First-principles data

Ti3S4SeTe (P3m1, No. 156), at 2 GPa; r2SCAN+D3(BJ); volumetric strain: -4.530 %
In2ScSiS2 (C2/c, No. 15), at 4 GPa; r²SCAN; volume per atom: 20.7 Å³ per atom
face-centered cubic Ag, +1.5% isotropic strain within the (110) plane; PBEsol; volume per atom: 16.9 Å³ per atom [measured: unstrained Ag (Fm-3m): volume 17.06 Å³/atom (diffraction)]
Cu3Au-type Pt3Mn, up-up-down-down magnetic structure; PBEsol (remark: doubtful); energy difference ΔE with respect to the FM-initialised solution: 11.00 meV per Mn atom
L12-ordered Cu3Ag, lattice parameters set to PdCu3 values; PET-MAD-S 1.6 (machine-learned potential); compression modulus: 153 GPa
Sc2Na2SbCl5 (I4/mmm, No. 139), at 1 GPa; HSE06+D3(BJ); calculated band-gap energy: 0.43 eV
Mg6GeO8 (Fm-3m, No. 225), -0.8% isotropic strain within the (001) plane; HSE06; calculated band-gap energy: 6.30 eV
Cu3LaO4 (Pm-3n, No. 223); HSE06; mean density of states in a window of roughly ±0.4 eV centred on EF: 0.308 states/eV per atom
CdPb5Se6 (C2/m, No. 12); PET-OMat-S (machine-learned potential); G_Hill: 21.03 GPa; E_Hill: 54.99 GPa; VRH Poisson's ratio: 0.307; polycrystalline longitudinal elastic wave velocity vl: 3.123 km s⁻¹; polycrystalline transverse sound velocity: 1.647 km s⁻¹; Debye temperature (elastic): 178.5 K
ordered In4PbAs0.5P1.5 (Pm, No. 6); PBEsol+D3(BJ); mean density of states in a window of roughly ±0.4 eV centred on EF: 0.333 states/eV per atom
VGaO4 (Pnc2, No. 30); LDA (remark: doubtful); effective mass of electrons: 1.98 m0
Al4PtNiCo2 (Pmm2, No. 25); PBEsol (remark: without LO-TO splitting); top zone-centre optical mode: 372 cm-1
SnAg3Pt4 (I4/mmm, No. 139); PBEsol; elastic stiffness constant C33: 225.2 GPa; elastic stiffness constant C44: 75.50 GPa; VRH Poisson's ratio: 0.370; polycrystalline longitudinal elastic wave velocity vl: 4.063 km s⁻¹; polycrystalline transverse sound velocity: 1.847 km s⁻¹; Debye temperature (elastic): 245.6 K
Ag2Sb2MnSe6 (C2/m); MS0; mean density of states in a window of roughly ±0.4 eV centred on EF: 0.382 states/eV per atom; spin polarization ratio near the Fermi energy: 35.83 %; maximum local spin moment: 4.217 μB
AlCoFe (I4mm, No. 107); PBEsol; mean density of states in a window of roughly ±0.2 eV centred on EF: 0.653 states/eV per atom; average electron speed at the Fermi level: 3.121 10⁵ m/s; spin polarization ratio near the Fermi energy: -33.58 %; G_Hill: 85.59 GPa; E_Hill: 219.2 GPa; elastic stiffness constant C11: 218.4 GPa
ScCs2I5 (P4/mmm, No. 123); PET-OMAD-S (machine-learned potential); elastic stiffness constant C44: 1.86 GPa; VRH Poisson's ratio: 0.315; polycrystalline longitudinal elastic wave velocity vl: 1.856 km s⁻¹; polycrystalline transverse sound velocity: 0.965 km s⁻¹; Debye temperature (elastic): 88.89 K